DFT results

crystal; symmetry; case; functional; remark; atomic volume [Å3/atom]; experiment
orthorhombic BaO6Ru2Sr; Imm2; +2% (001) biaxial strain; DFT (LDA); -; 12.2; -
YScAl2N4; P4/mmm; -; PET-OMAD-S (machine-learned potential); -; 10.9; -
rhombohedral N7Sc5Y2; R-3m; -; DFT (PBEsol); -; 12.1; -
trigonal Ge3SSe2; P-3m1; -; DFT (PBE); -; 21.7; -
monoclinic ordered W0.6Mo0.4; C2/m; -1.6% (001) biaxial strain; DFT (r2SCAN); -; 15.6; -
cubic Ag; Fm-3m; -; DFT (PBE); -; 17.8; volume = 17.05 Å³/atom (293 K, diffraction)
W4Se7Te; Cm; -0.8% uniaxial strain along [010]; GFN1-xTB (tight binding); -; 18.8; -
orthorhombic ClCuMgP; Pmm2; -; PW91; -; 22.7; -
monoclinic F10Mn3Sr2; C2/m; -; PBE+U; -; 14.4; -
rhombohedral CrO3Ru; R3c; -; PBEsol+U; not the ground state; 10.1; -
vacancy-ordered double perovskite Cs2SnCl6; Fm-3m; -; rVV10; -; 30.4; volume = 30.78 Å³/atom (diffraction)
monoclinic GeSi5; P2/m; at 3 GPa; SevenNet-0 (machine-learned potential); -; 20.2; -
wurtzite AlSb; -; +0.5% (0001) biaxial strain; DFT (PBE); -; 30.5; unstrained AlSb (F-43m): volume = 28.86 Å³/atom (diffraction)
Sn2Si2CGe3; Amm2; +1% uniaxial strain along [010]; DFT (LDA); -; 20.5; -
Fe8Ni4As5; I4/m; -; DFT (PBE); -; 12.5; -
trigonal ordered GaSe0.5S0.5; P3m1; ordered, space group P3m1, 33% unlike pairs; MACE-MPA-0+D3(BJ) (machine-learned potential); -; 23.4; -
beta-MnO2; P42/mnm; -; SevenNet-0 (machine-learned potential); -; 9.7; volume = 9.26 Å³/atom (diffraction)
orthorhombic GeO6Si2; C222; -; DFT (r2SCAN); -; 14.5; -
hexagonal Lu2Ni12P7; P-6; +4.5% (0001) biaxial strain; DFT (PBEsol); -; 12.3; -
rhombohedral AlGa2O6Sc; R3; -1.5% (0001) biaxial strain; MACE-MPA-0 (machine-learned potential); -; 9.9; -
tetragonal Ga2NNi2; P4/mmm; -; SevenNet-0 (machine-learned potential); -; 11.6; -
trigonal AsB2Sb; P3m1; -2.4% (0001) biaxial strain; PET-OMAD-S (machine-learned potential); -; 15.1; -
hexagonal MoSSe; P-6m2; -0.75% (0001) biaxial strain; PBE+D3(BJ); -; 18.2; -
cubic AlAuCu2; Fm-3m; at 5 GPa; PET-OMat-S (machine-learned potential); -; 13.6; -
Ge2Sb2Te5; Cm; -; DFT (r2SCAN); -; 31.8; -
antifluorite Rb2S; -; -; CHGNet 0.3.0 (machine-learned potential); -; 39.8; volume = 37.31 Å³/atom (diffraction)
MgCdTe2; P3m1; at 8 GPa; DFT (PBEsol); -; 29.2; -
CuAu-type CuInS2; -; at 2 GPa; DFT (PBEsol); -; 20.3; CuInS2 (I-42d) at ambient pressure: volume = 21.20 Å³/atom (diffraction)
monoclinic BaO3Se; P21/m; -; DFT (PBEsol); -; 17.0; -
D023 Al3Hf; -; at 5 GPa; PET-OMAD-S (machine-learned potential); -; 16.0; -
monoclinic ordered Ge0.3Si0.7; Cm; [100] axis strained uniaxially by +2.4%; Tersoff (force field); -; 21.0; -
ilmenite-type GeMgO3; -; -; DFT (PBEsol); -; 9.8; volume = 9.67 Å³/atom (diffraction)